DFT results

AgBiF4 in R-3m, in the NaBiF4 lattice by DFT (PBE) (remark: doubtful) -> hole mass (harmonic mean over directions) 3.768 m_e
AuCu$_3$Sn$_4$ in P$\bar{3}$m1 by PET-MAD-S 1.6 (machine-learned potential) -> volume 19.7 Å³ per atom
spinel CdIn$_2$O$_4$, (110) plane strained biaxially by -3% by CHGNet 0.3.0 (machine-learned potential) -> volume 14.1 Å³ per atom [expt.: unstrained CdIn2O4 (Fd-3m): volume = 13.75 Å³/atom (diffraction)]
ScRuZn$_2$ in Fm$\bar{3}$m by MACE-MPA-0 (machine-learned potential) -> energy of formation -0.26 eV per atom
Ga$_4$Te$_3$S in P3m1, -3% biaxial strain in (0001), no Poisson relaxation by PBE0@PBE -> calculated smallest direct gap 1.724 eV
NiAl$_7$ in C2/m, (001) plane strained biaxially by -2.25% by MACE-MPA-0 (machine-learned potential) -> energy relative to the unstrained cell 5.731 meV/atom, mean in-plane stress, positive in tension -2.748 GPa
Si$_2$CGe in P3m1, (0001) plane strained biaxially by +1% by GFN1-xTB (tight binding) -> volume 17.8 Å³ per atom
BaSrNb$_2$O$_6$ in P4/mmm by DFT (PBE) -> volume 13.7 Å³ per atom
rock-salt HgS in Fm$\bar{3}$m, P = 6 GPa by DFT (r2SCAN) -> calculated band gap 0.00 eV [expt.: HgS (P3121) at ambient pressure: band gap = 2.1 eV (red form)]
LaCuOS in P4/nmm, under uniaxial strain of +1.5% in the [110] direction by HSEsol -> calculated smallest direct gap 2.781 eV [expt.: unstrained LaCuOS (P4/nmm): band gap = 3.1 eV]
TeMoO$_6$ in Pmm2, P = 6 GPa by DFT (PBE) -> calculated band gap 0.00 eV
L11 PtCo in R-3m by WC -> density of states within about 0.2 eV of the Fermi level 1.014 states/eV per atom, mean Fermi velocity 4.055 10⁵ m/s, spin polarisation near the Fermi level -64.70 %, largest spin moment on one atom 1.935 μB [expt.: PtCo (CuAuI type, P4/mmm): ordered moment = 1.6 μB (for Co, ordered)]
CuPt-ordered GaAlAs$_2$ by PET-OMAD-S+D3(BJ) (machine-learned potential) -> elastic Debye temperature 334.0 K
MgCd$_3$S$_2$Se$_2$ in Cm, (001) plane strained biaxially by -2% by DFT (PBEsol) -> calculated band gap 0.93 eV
Li$_2$ZnOSe in P4/mmm by DFT (PBE) -> lowest optical phonon at the zone centre (negative if imaginary) -28.27 cm⁻¹
HfZrVN3 in P3m1, on the lattice of HfZrTiN3 by DFT (PBE) -> density of states within about 0.2 eV of the Fermi level 0.534 states/eV per atom
cubic BaZrO$_3$, P = 4.5 GPa by DFT (LDA) -> calculated band gap 3.23 eV [expt.: BaZrO3 (cubic perovskite, Pm-3m) at ambient pressure: band gap = 5.3 eV]
Ag$_2$CuSn in Pmm2 by DFT (PBE) -> volume 18.3 Å³ per atom
TaMo$_3$C$_4$ in Pm$\bar{3}$m by DFT (PBE) -> density of states within about 0.2 eV of the Fermi level 0.555 states/eV per atom, shear modulus (Hill average) 171.2 GPa, Young's modulus (Hill average) 438.3 GPa, elastic constant C11 663.0 GPa, elastic constant C12 166.4 GPa, elastic constant C44 133.0 GPa
Co3NiSi4 in R3, +2.4% uniaxial strain along [0001], other dimensions held by GFN1-xTB (tight binding) -> energy relative to the unstrained cell 3.841 meV/atom, uniaxial stress, positive in tension 4.121 GPa
Hf$_4$TiN$_5$ in I4/mmm by PET-MAD-S 1.6 (machine-learned potential) -> energy of formation -1.92 eV per atom
EuCdTi2O6 in Fm-3m, at 12 GPa by DFT (r2SCAN) -> density of states at the Fermi level 0.404 states/eV per atom, spin polarisation near the Fermi level 88.03 %, largest spin moment on one atom 6.375 μB
Co2PtNiAs2 in P-62m by PET-OMat-S (machine-learned potential) -> volume 13.3 Å³ per atom
wurtzite CdSe in P63mc, -1.2% biaxial strain in the (0001) plane by DFT (r2SCAN) (remark: without LO-TO splitting) -> top optical phonon 187 cm⁻¹
TiFeCoPt in P4mm, +2% uniaxial strain along [110] by DFT (PBE) -> density of states within about 0.2 eV of the Fermi level 0.907 states/eV per atom, mean Fermi velocity 2.144 10⁵ m/s, spin polarisation near the Fermi level -68.74 %, largest spin moment on one atom 2.270 μB, energy relative to the unstrained cell 3.272 meV/atom, uniaxial stress, positive in tension 4.142 GPa
GdN in Fm$\bar{3}$m by SevenNet-l3i5 (machine-learned potential) -> volume 15.5 Å³ per atom [expt.: volume = 15.62 Å³/atom (diffraction)]
K$_6$SbPTe$_8$ in Amm2 by PET-OMat-S (machine-learned potential) (remark: without LO-TO splitting) -> top optical phonon 337 cm⁻¹
Fe6Co5Ni in Cmmm, -0.5% biaxial strain in the (001) plane by CHGNet 0.3.0 (machine-learned potential) (remark: doubtful: it relaxed to a cell whose proportions differ from the given one's by over 8%) -> energy relative to the unstrained cell 0.227 meV/atom, mean in-plane stress, positive in tension -0.575 GPa
demicheleite-(Cl) (BiSCl), under uniaxial strain of -3% in the [010] direction by r2SCAN+rVV10 -> hole mass (harmonic mean over directions) 0.694 m_e
PbMgFeH$_6$ in F$\bar{4}$3m, P = 8 GPa by HSEsol -> calculated smallest direct gap 2.205 eV
Ga$_8$Se$_7$S in P3m1 by DFT (LDA) -> mean electron mass 0.12 electron masses
CuZnAlP$_2$ in Pmmm by MACE-MPA-0 (machine-learned potential) -> volume 18.5 Å³ per atom